Compound, Space group, System, Method, Remark, Result, experiment
orthorhombic Ca2BN2F, Pnma, -, DFT-PBEsol, -, volume 13.6 Å³ per atom, volume = 13.91 Å³/atom (diffraction)
CdZn2S2Te, Imm2, "Cu substituting for Zn, 25% Cu", DFT (LDA), doubtful, net spin moment of the cell 0.001 μB; largest spin moment on one atom 0.000 μB, -
(010) orthorhombic PdCs2Te2 surface, Immm, 12.3 Å thick layer, DFT-PBEsol, -, ionization potential 3.86 eV, -
monoclinic GaInSe3, P2_1/m, "freestanding sheet, 2 layers thick", GAM, -, ionization potential 5.89 eV, -
triclinic SiSbTe2S, P1, -, HSE06+D3(BJ), -, computed band gap 1.02 eV, -
tetragonal GaNi4Fe3, I4/mmm, "neutral nickel-on-gallium antisite defect, 32-atom host supercell", DFT-PBEsol, -, density of states within about 0.4 eV of the Fermi level 0.846 states/eV per atom; spin polarisation near the Fermi level -45.99 %; net spin moment of the cell 38.92 μB; largest spin moment on one atom 2.561 μB, -
orthorhombic MoW2NbB4, Amm2, "substitutional gallium on the boron site (site 1 of 3), 1 out of 12", LAK, doubtful: it includes the strain energy of another functional's geometry, substitution energy 3.03 eV, -
cubic Pt2ScY, Fm-3m, -, r2SCAN-L, -, density of states within about 0.2 eV of the Fermi level 0.599 states/eV per atom; mean Fermi velocity 6.840 10⁵ m/s, -
Rb2NiSb2, Cmcm, -, DFT-r2SCAN, -, computed smallest direct gap 0.401 eV, -
(010) orthorhombic Hf5C4N surface, Immm, 4.6 Å thick layer, DFT-PBEsol, -, computed band gap 0.00 eV, -
orthorhombic HfCuInSe3, Cmcm, "neutral copper-on-hafnium antisite defect, 36-atom cell, chemical potentials of the pure elements", DFT-HSE06, doubtful: it includes the strain energy of another functional's geometry, defect formation energy 5.54 eV, -
tetragonal CuNi2, I4_1/amd, -, PET-OMat-S (machine-learned potential), -, volume 11.0 Å³ per atom, -